First-principles data

PBE run on TmN (Fm-3m) finished: volume = 14 Å3/atom; vs expt.: volume 13.90 Å³/atom (diffraction)
PBEsol run on Cr2PbGeI2, 2D sheet, biaxially strained in plane by +1.5% finished: largest local spin magnetic moment μ_spin = 3.637 Bohr magnetons
B3LYP run on CdCl2-type nickel dichloride finished: largest local spin magnetic moment μ_spin = 1.585 Bohr magnetons; vs expt.: ordered moment 2.11 μB (for Ni)
revPBE run on NbIrAl2 (I-4m2) finished: computed band gap = 0.0 eV
PBEsol run on Sn3Si3C2Ge4 (Pmm2), (100)-plane biaxial strain: +2%, cell clamped out of plane finished: D(E) averaged from about 0.4 eV below to about 0.4 eV above EF = 0.177 states/eV per atom, elastic strain energy = 8.684 meV atom⁻¹, average of the two in-plane principal stresses (tension taken as positive) = 3.508 GPa
PBE run on Co2PBr (P-6m2), -0.5% isotropic strain within the (0001) plane finished: volume = 14 Å3/atom
PBE+D3 run on hieratite (potassium silicofluoride) finished: computed lowest direct bandgap = 7.393 eV; vs expt.: optical gap 9.6 eV (powder, 7.3 K, exciton peak in synchrotron VUV luminescence excitation spectrum)
PET-OMAD-S+D3(BJ) (machine-learned potential) run on RbCa2AsSe (I-4m2) (remark: without LO-TO splitting) finished: highest Γ-point phonon frequency = 258 1/cm
PBEsol run on Cs2Ag2TiSe4 (P42/mcm) (remark: without LO-TO splitting) finished: highest Γ-point phonon frequency = 332 1/cm
PBEsol run on face-centered cubic gold finished: unit-cell edge length a = 4.081 Å, mass per unit volume = 19.25 g/cm3, mean nearest-neighbour distance = 2.885 Å; vs expt.: a = 4.07 Å (face-centered cubic, 293 K, printed as angstrom, possibly old kX scale), density 19.32 g/cm³ (cast)
r²SCAN run on GeSiCSn (P3m1), +2.4% isotropic strain within the (0001) plane finished: volume = 19 Å3/atom
PBE run on LiC (Immm) finished: volume = 12 Å3/atom; vs expt.: volume 11.99 Å³/atom (diffraction)
CHGNet 0.3.0 (machine-learned potential) run on TiNi4Al (F-43m), -1.6% isotropic strain within the (001) plane finished: elastic strain energy = 3.660 meV atom⁻¹, average of the two in-plane principal stresses (tension taken as positive) = -3.024 GPa
PBE run on CuNbO3 (R-3) finished: mass per unit volume = 5.759 g/cm3, unit-cell edge length a = 5.290 Å
PET-MAD-S 1.6 (machine-learned potential) run on Hg2SSe (P63mc) (remark: without LO-TO splitting) finished: highest Γ-point phonon frequency = 246 1/cm
PBE run on BiSbS3, 2D sheet (remark: doubtful) finished: electron affinity χ = 5.2 eV
Stillinger-Weber (force field) run on HgZn5S6 (P3m1) (remark: without LO-TO splitting) finished: highest Γ-point phonon frequency = 465 1/cm
PBE run on SbBiN2O (Cc) finished: computed lowest direct bandgap = 0.717 eV
PBE run on alpha-GeTe (R3m), +2% biaxial strain in the (0001) plane, other dimensions held finished: computed lowest direct bandgap = 0.575 eV
PBE run on Cd2SnSiN4 (Pc) finished: harmonic mean of the directional hole effective masses = 0.433 m₀
PBE+U run on Cr3PO7 (R3m) finished: largest local spin magnetic moment μ_spin = 2.970 Bohr magnetons
PBE run on SnGeBi4Te8, 2D sheet, ΔL/L0 = +3% along the in-plane direction orthogonal to a shortest lattice vector, other dimensions clamped finished: me* = 0.11 m₀
PBE run on TaW5N6 (Cm) finished: volume = 10 Å3/atom
SCAN run on SiGe (P3m1), uniaxial [11-20] strain of +2.4% finished: volume = 22 Å3/atom
AM05 run on Pb4As (I4/mmm) finished: D(E) averaged from about 0.2 eV below to about 0.2 eV above EF = 0.495 states/eV per atom
PBE0 run on AlB3N4 (Imm2), at 4 GPa finished: computed lowest direct bandgap = 4.628 eV
PBE run on Hf2CSi (R-3m), cell parameters taken from Nb2CSi finished: mean nearest-neighbour distance = 2.349 Å, ⟨dNN⟩ (Hf site, 3-fold coordination) = 2.229 Å
PBEsol run on Rb2Ca2Cl5Br (Cmmm), on the lattice of Cs2Ca2Cl5Br finished: mean nearest-neighbour distance = 2.872 Å, ⟨dNN⟩ (Rb site, 12-fold coordination) = 3.825 Å
MACE-MPA-0 (machine-learned potential) run on Pb2OFCl (Cmme) finished: volume = 22 Å3/atom; vs expt.: volume 20.55 Å³/atom (diffraction)
optB86b-vdW run on Pb2BiNbO6 (Amm2), -3% biaxial strain in the (010) plane finished: computed lowest direct bandgap = 2.011 eV
PBE+D3(BJ) run on Al2GaPAs2 (Imm2) finished: computed band gap = 1.4 eV
HSE06@PBE run on In2SeS (Pm), +1.2% isotropic strain within the (001) plane finished: computed lowest direct bandgap = 0.910 eV